First-principles data

| Formula | Symmetry | System | lab value | Functional | Remark | Result |
|---|---|---|---|---|---|---|
| C16H4Cl4N4 | #2 | - | - | HSE06+D3 | - | calculated lowest direct bandgap 2.388 eV |
| cubic antiperovskite Ca3GeO | #221 | +2% (001) biaxial strain | Ca3GeO (Imma): optical gap = 0.8 eV (from a Tauc plot for a direct gap, at room temperature, by diffuse reflectance, on a pressed powder) | HSE06 | - | calculated lowest direct bandgap 0.385 eV |
| y-yttrium disilicate | - | - | - | PBEsol | - | calculated lowest direct bandgap 5.293 eV |
| Hf3S5Se | Cm | - | Hf3S5Se (alloy, P-3m1): band gap = 1.73 eV (300 K, optical absorption edge) | PBEsol0 | - | calculated lowest direct bandgap 2.513 eV |
| La4SnPbO10 | #10 | ε = +4.5% along [010], all other strain components zero | - | r2SCAN+rVV10 | - | calculated lowest direct bandgap 1.400 eV |
| CaAgBi | #186 | 6 GPa | - | HSE06 | - | calculated lowest direct bandgap 0.401 eV |
| TiSnPtS6 | #156 | +0.8% (0001) biaxial strain | - | r2SCAN+rVV10 | - | calculated lowest direct bandgap 0.585 eV |
| B2Se3 (boron selenide) | #152 | - | - | PBE0@PBE | - | calculated lowest direct bandgap 3.275 eV |
| C6H8N2 | #14 | - | - | GW (G0W0 from r2SCAN) | - | calculated lowest direct bandgap 5.588 eV |
| SnBi4S7 | #164 | - | - | GLLB-SC | - | calculated lowest direct bandgap 1.391 eV |
| Cs2InBiI6 | #225 | +3% (111) biaxial strain | - | TPSSh | - | calculated lowest direct bandgap 1.197 eV |
| BaPdS3 | #194 | - | - | LDA | doubtful: the gap is so narrow that the bands may be crossed or inverted | calculated lowest direct bandgap 0.299 eV |
| Ca2AgCuS2F2 | #115 | in the unit cell of Sr2AgCuS2F2 | - | GW (G0W0 from PBE) | - | calculated lowest direct bandgap 1.731 eV; optical transition energy (median) 6.347 eV |
| Sc2S2Te | #71 | +1.5% (001) biaxial strain | - | TASK | - | calculated lowest direct bandgap 2.046 eV |
| O2BrF | #9 | - | - | HSE06+D3 | - | calculated lowest direct bandgap 4.574 eV |
| HgB2GeO6 | R-3 | -1.5% biaxial strain in the (11-20) plane | - | r²SCAN | - | calculated lowest direct bandgap 2.935 eV |